PET-OMat-S (machine-learned potential) gives Ba2WAuO6 (space group No. 12) a frequency of the lowest Γ-point optical mode (negative values denote imaginary frequencies) of 86.90 cm^-1. MACE-MPA-0 (machine-learned potential) predicts that CrNi3 (space group No. 194) (remark: not the ground state) has a frequency of the lowest Γ-point optical mode (negative values denote imaginary frequencies) of 137.9 cm^-1. DFT-r2SCAN predicts that Tl2SnI6 (space group No. 225) has a calculated E_gap of 0.15 eV. r2SCAN+D3(BJ) predicts that 4H-GaSe has a bulk elastic modulus of 31 GPa. Experiment gives GaSe (P-6m2) a bulk modulus of 28.6 GPa (the Reuss average, which is a lower bound, from measured elastic constants). DFT (LDA) predicts that BaCo2Ge2 (space group I4/mmm) has a near-Fermi-level density of states (DOS, window half-width ≈ 0.2 eV) of 0.411 states/eV per atom. SG4 predicts that Ge4SeTe3 (space group No. 8) (-3.6% equibiaxial strain in (001)) has a V/N of 23.8 Å^3/atom. PET-OMat-S (machine-learned potential) predicts that Ir4Pt3 (space group Imm2) has a formation energy from the elements of 0.05 eV/atom. TM gives CdGa2O4 (space group No. 111) a V/N of 14.2 Å^3/atom. TASK predicts that Ag2MgSiO4 (space group No. 82) (pressure: 8 GPa) (remark: doubtful) has a directionally averaged hole effective mass (harmonic mean) of 2.500 m0. SCAN+rVV10 predicts that LuZnPTe (space group R-3m) (remark: doubtful: it includes the strain energy of another functional's geometry) has a formation energy from the elements of -0.89 eV/atom. HSE06+D3(BJ) predicts that C26H12Cl4GaS14 (space group No. 11) (remark: doubtful: it includes the strain energy of another functional's geometry) has a formation energy from the elements of -0.03 eV/atom. DFT-HSE06 predicts that La6GeTe3S2 (space group No. 12) (+2.4% [010] uniaxial strain) has a near-Fermi-level density of states (DOS, window half-width ≈ 0.4 eV) of 0.375 states/eV per atom, an energy difference ΔE with respect to the unstrained lattice of 4.036 meV atom⁻¹ and a uniaxial stress σ (positive in tension) of 1.719 GPa. GAM predicts that Cd5ZnS4Te2 (space group No. 156) has an elastic modulus C44 of 13.09 GPa, a Voigt-Reuss-Hill Poisson ratio ν_VRH of 0.347, a longitudinal wave speed cL in a polycrystal of 3.502 km s⁻¹, a polycrystalline transverse sound velocity of 1.694 km s⁻¹ and a ΘD (elastic) of 183.4 K. HSE06+D3(BJ) predicts that Ti2Cl3Br3 (space group No. 38) has a calculated E_gap of 1.52 eV. DFT-PBEsol gives Co3Si (space group No. 63) a near-Fermi-level density of states (DOS, window half-width ≈ 0.2 eV) of 0.580 states/eV per atom, a spin polarization around the Fermi energy of -24.10 %, a highest spin moment of any atom of 1.656 Bohr magnetons and an energy relative to the P63/mmc phase of -66.00 meV atom⁻¹. DFT-PBEsol gives CaAgZnSi2 (space group No. 22) (F222-ordered) a V/N of 18.0 Å^3/atom. r2SCAN+rVV10 predicts that CrAs2Se6 (space group No. 146) (+1.6% equibiaxial strain in (0001)) has a total magnetic moment per atom of 0.22 μ_B/atom. N12 gives Y3AlN (space group No. 221) a formation energy from the elements of -0.90 eV/atom. HSEsol gives Li2MgZnN2 (space group No. 160) a calculated E_gap of 2.61 eV. CAM-B3LYP gives bismuthinite (Bi2S3) (space group No. 62) a calculated E_gap of 4.53 eV. Experimentally, Bi2S3 (Pnma) has a band gap of 1.3 eV (direct). PET-OMat-S (machine-learned potential) gives Ru4Cu (space group Immm) a bulk elastic modulus of 254 GPa. HSE12s gives Fe7Ni (space group No. 10) a total magnetic moment per atom of 2.63 μ_B/atom. DFT-HSE06 predicts that KFeO3 (space group No. 148) has a V/N of 13.4 Å^3/atom. DFT-PBEsol predicts that FeAgO4 (space group No. 82) (-0.8% equibiaxial strain in (100)) has a near-Fermi-level density of states (DOS, window half-width ≈ 0.2 eV) of 0.542 states/eV per atom, a spin polarization around the Fermi energy of 78.95 %, a highest spin moment of any atom of 0.703 Bohr magnetons, an energy difference ΔE with respect to the unstrained lattice of 0.303 meV atom⁻¹ and an average in-plane stress (σxx + σyy)/2 (tensile > 0) of -0.467 GPa.